Within HSE06, InAlPAs (space group R3m) (ε_biax = -0.5% in the (0001) plane) is found to have a computed band gap of 2.1 eV.
Within PBEsol0, Be2Zn3CdSe2Te4 (space group C2) (-2% [100] uniaxial strain) is found to have a computed band gap of 2.6 eV.
Within LDA, Ti3Mo (space group P4/nmm) is found to have a computed band gap of 0.0 eV.
Within LDA, TeSeO6 (space group R-3) (+1.2% uniaxial strain along [0001]) is found to have a computed band gap of 1.0 eV.
Experimentally, unstrained Bi2O3 (P21/c) has a band gap of 2.8 eV (approximate). bismite (bismuth trioxide) (ε_biax = +0.8% in the (001) plane) was studied in evGW0@PBEsol, where its computed band gap equals 3.2 eV.
Experimentally, Al0.5In0.5P (alloy, F-43m) has a smallest direct gap of 2.61 eV (film, 6e+17 carriers per cm³, p-type cladding layer in laser structure, photoreflectance). Within PBEsol, InAlP2 (space group P-4m2) (+2% biaxial strain in the (001) plane) is found to have a computed band gap of 1.5 eV.
Within HISS, bromine pentafluoride (BrF5) (space group Cmc21) (under 1.5 GPa) is found to have a computed band gap of 5.9 eV.
Cu2GaAlSeS3 (space group P1) was studied in RS-DDH, where its computed band gap equals 2.3 eV.
Within HISS, CdPbTe2 (space group R3m) is found to have a computed band gap of 1.3 eV.
Within PBEsol, Ru5Cu (space group P-62m) is found to have a computed band gap of 0.0 eV.
MnSnS4 (space group P2/m) (applied [010]–[001] shear of +1.5%) was studied in HSE06 (remark: doubtful), where its computed band gap equals 0.4 eV.
Within HSE06, PtGeSi (space group P-62m) is found to have a computed band gap of 0.0 eV.
Within DD-r2SCANH, YNaSSe (space group Cmmm) is found to have a computed band gap of 3.2 eV.
Within PBEsol, Ba2In2AgAuSe2Te4 (space group Amm2) is found to have a computed band gap of 0.0 eV.
When unstrained BN (3-layer polytype, R3m) is measured, the optical gap is 5.95 eV (8 K, micro-photoluminescence). Within DD-RSH-CAM, r-boron nitride (ε_biax = +1.5% in the (0001) plane) is found to have a computed band gap of 6.3 eV.
Sc2Zn4AlGa3 (space group C222) was studied in HSE06, where its computed band gap equals 0.0 eV.